DFT results

According to DFT-LDA, Al12 As2 Ge1 P7 Sb2 (P1) (small pair separation) has a calculated largest energy gap near the Fermi level of 0.365 eV and a calculated HOMO-LUMO energy gap ΔE_HL of 0.147 eV.
According to HSE06 hybrid DFT, a neutral gallium-site vacancy (V_Ga) in Al1 Ga1 Mg3 N4 (Cc) (36 atoms per supercell) has a calculated largest energy gap near the Fermi level of 2.599 eV, a calculated HOMO-LUMO energy gap ΔE_HL of 0.334 eV and a highest spin magnetic moment among all atomic sites of 0.371 μB.
According to TM, a neutral fluorine-site vacancy (V_F) (7-fold site) in Ag6 F8 Sr1 (R-3) (30 atoms per supercell) has a calculated largest energy gap near the Fermi level of 1.025 eV and a calculated HOMO-LUMO energy gap ΔE_HL of 0.000 eV.
According to DD-RSH-CAM, an antimony dopant on a bismuth site (Sb_Bi) in Bi1 F6 Mo1 (R-3) (1 of 4 replaced) has a calculated largest energy gap near the Fermi level of 5.773 eV, a calculated HOMO-LUMO energy gap ΔE_HL of 5.773 eV, a total magnetic moment per cell of 12 μB and a highest spin magnetic moment among all atomic sites of 2.683 μB.
In experiments on undoped AgAlO2 (Pna21), the band gap is 2.8 eV (powder). According to HSE06 hybrid DFT, an indium dopant on a silver site (In_Ag) in 2H-AgAlO2 (12.5% In doping) has a calculated largest energy gap near the Fermi level of 0.525 eV and a calculated HOMO-LUMO energy gap ΔE_HL of 0.503 eV.
According to evGW@r2SCAN, Ca1 Mg1 Rb2 Sb2 (P-4m2) has a calculated largest energy gap near the Fermi level of 2.111 eV and a calculated HOMO-LUMO energy gap ΔE_HL of 2.111 eV.
According to r2SCAN+rVV10, CuFeI4 (C2) has a calculated largest energy gap near the Fermi level of 0.847 eV and a calculated HOMO-LUMO energy gap ΔE_HL of 0.847 eV.
In experiments on undoped ZnSnP2 (chalcopyrite, I-42d), the band gap is 1.45 eV. At the HSE06 hybrid DFT level, a titanium dopant on a tin site (Ti_Sn) in ordered chalcopyrite ZnSnP2 (1 of 10 replaced) shows a calculated largest energy gap near the Fermi level of 1.635 eV and a calculated HOMO-LUMO energy gap ΔE_HL of 1.635 eV.
At the r2SCAN+D4 level, a neutral cesium-site vacancy (V_Cs) (site 2 of 3) in Cs3 Rb1 Te2 (P-4m2) (24 atoms per supercell) shows a calculated largest energy gap near the Fermi level of 2.189 eV and a calculated HOMO-LUMO energy gap ΔE_HL of 0.000 eV.
At the DD-RSH-CAM level, Be1 Cd4 Te5 (Imm2) shows a calculated largest energy gap near the Fermi level of 2.085 eV and a calculated HOMO-LUMO energy gap ΔE_HL of 2.085 eV.
According to HISS, a nitrogen dopant on an oxygen site (N_O) (next to 2 V) in melilite-type K2CoV2O7 (1 of 14 replaced) has a calculated largest energy gap near the Fermi level of 2.922 eV, a calculated HOMO-LUMO energy gap ΔE_HL of 0.034 eV, a total magnetic moment per cell of 7 μB and a highest spin magnetic moment among all atomic sites of 2.836 μB.
At the r2SCAN meta-GGA level, a neutral tellurium-site vacancy (V_Te) (next to 1 Sc, 3 Tl and 2 Y) in Sc1 Te4 Tl2 Y1 (P2/m) (32 atoms per supercell) shows a calculated largest energy gap near the Fermi level of 0.718 eV and a calculated HOMO-LUMO energy gap ΔE_HL of 0.369 eV.